ZnN4H8Cl2 (C2/m): calculated and measured properties

Volume: calculated: DFT-PBEsol 9.174 Å³/atom; hybrid DFT (HSE06) 9.822 Å³/atom; PET-OMat-S+D3(BJ) (machine-learned potential) 9.385 Å³/atom; r2SCAN+D4 9.26 Å³/atom; DFT (r2SCAN) 9.385 Å³/atom; r2SCAN+rVV10 9.17 Å³/atom | measured: 9.44 Å³/atom (diffraction)